DFT results

| crystal | space group | functional | result | expt. |
|---|---|---|---|---|
| potassium ytterbium nitride KYb3N | P6_3/mmc | r2SCAN meta-GGA | volume 34.4 Å³ per atom | - |
| IrAsTe | Pca21 | r2SCAN meta-GGA | shear modulus 101 GPa; Young's modulus 248 GPa | - |
| F7K3N2O6Sb2 | C2/m | HSE06 hybrid DFT | theoretical least direct gap 4.96 eV | - |
| KNbN2 | I-42d | DFT (PBE) | net moment 0.00 μB per atom | - |
| CdSiTe4Zn | I-4 | HSEsol | energy of formation -0.36 eV per atom | - |
| K4Os2TaNbO12 | I41/amd | r2SCAN+rVV10 | density 6.84 g/cm³; energy above competing phases -7 meV/atom; cohesive energy 5.73 eV/atom | - |
| manganese iron chloride Mn2FeCl6 | Pnnm | r2SCAN+U | largest altermagnetic splitting 0.47 eV; mean altermagnetic splitting 0.091 eV; lead of the best altermagnetic order over the best other 9.7 meV per magnetic atom | - |
| La(CN2)F | Cmcm | r2SCAN meta-GGA | theoretical band gap 3.12 eV | - |
| TlCoF3 | Pm-3m | r2SCAN+U fit to orders, Monte Carlo | Néel temperature by the fit to orders 109 K | Néel temperature 94 K |
| BaClS2Sc | Pnma | r2SCAN+rVV10 | theoretical band gap 1.43 eV | - |
| BaGe2Rh4Sb | P4/mmm | r2SCAN meta-GGA | energy of formation -0.65 eV per atom | - |
| CsGa25Ge23Te24 | R3 | r2SCAN+rVV10 | net moment 0.00 μB per atom | - |
| magnesium beryllium nitride MgBe2N2 | P-3m1 | r2SCAN+rVV10 | volume 7.5 Å³ per atom | volume 7.70 Å³/atom (diffraction) |
| HO2RaV | Cmcm | r2SCAN+U+rVV10 | density 7.57 g/cm³; energy above competing phases -70 meV/atom | - |
| BO5Pd2Ti | P4/nmm | r2SCAN meta-GGA | net moment 0.00 μB per atom | - |
| silver tantalum fluoride AgTaF9 | P1 | r2SCAN meta-GGA | density 4.81 g/cm³; energy above competing phases 71 meV/atom; cohesive energy 3.95 eV/atom | - |
| strontium osmium phosphide SrOs2P2 | I4/mmm | DFT (PBE) | volume 18.9 Å³ per atom | - |
| silver titanium bromide Ag2TiBr6 | R-3 | G0W0 from r2SCAN | least direct gap by G0W0 from r2SCAN 2.21 eV; excess of the least direct gap over the band gap by G0W0 from r2SCAN 0.06 eV | - |
| 2H-LiS2Ta | P6_3/mmc | HSE06 hybrid DFT | theoretical band gap 1.14 eV | - |
| MgNiGa2 intermetallic | Cmcm | r2SCAN meta-GGA | bulk modulus 95 GPa | - |
| MnFeRhCl6 | Pnn2 | r2SCAN+rVV10 | volume 20.7 Å³ per atom | - |
| AlH6O6V | P1 | r2SCAN+U+rVV10 | density 3.05 g/cm³; energy above competing phases 31 meV/atom | - |
| cobaltosic oxide (Co3O4) | I-4 | r2SCAN+U+rVV10 | density 4.40 g/cm³; energy above competing phases 308 meV/atom | Co3O4 (cubic, Fd-3m): density 6.07 g/cm³ (298 K) |
| MoO9Te2Th | C2/c | HSE06 hybrid DFT | theoretical least direct gap 4.44 eV | - |
| K6MgSi8 | Pa-3 | r2SCAN meta-GGA | net moment 0.00 μB per atom | - |
| calcium tin chloride CaSnCl4 | C2/m | HSE06+D3 | net moment 0.00 μB per atom | - |
| potassium magnesium beryllium fluoride KMgBe3F9 | R3 | DD-r2SCANH | theoretical band gap 14.60 eV | - |
| sodium tin phosphide NaSnP | P6_3mc | vdW-DF3-opt2 | energy of formation -0.33 eV per atom | - |
| CdNi4Mn7F24 | P312 | HSE06 hybrid DFT | largest atomic moment 4.27 μB; magnetisation 0.70 T; lead of parallel spins over the best other order -22 meV per magnetic atom | - |
| 6H-caesium manganese fluoride | - | r2SCAN+rVV10 | net moment 0.00 μB per atom | - |
| GeMgRb2Te4 | I-42m | r2SCAN+rVV10 | energy of formation -0.86 eV per atom | - |
| CdI2-type vanadium(II) iodide | P-3m1 | r2SCAN+rVV10 | exfoliation energy 13.6 meV/Å² | - |